Simulation summary

- face-centered cubic Au(110)/rhombohedral KLaTe<sub>2</sub>(0001) interface, fit 3: r2SCAN+rVV10 with HSE06 band edges (remark: this method failed a lab check: a barrier's change between two metals on one substrate) Schottky barrier Φ<sub>n</sub> 2.03 eV, Schottky barrier Φ<sub>p</sub> -0.0666 eV
- tetragonal PrOs<sub>2</sub>Si<sub>2</sub> (space group I4/mmm, no. 139): r2SCAN V/N 17.6 Å3/atom; vs experiment: volume 17.20 Å³/atom (diffraction)
- tetragonal MgWRh<sub>2</sub> (space group P4/mmm, no. 123): r2SCAN calculated E<sub>gap</sub> 0.00 eV
- rhombohedral NaN<sub>3</sub>(01-12)/tetragonal MgF<sub>2</sub>(101) interface, fit 2: r2SCAN+rVV10 work of separation W<sub>sep</sub> 0.476 J m-2, d<sub>min</sub> (film–substrate) 2.19 Å, interface dipole potential -0.688 eV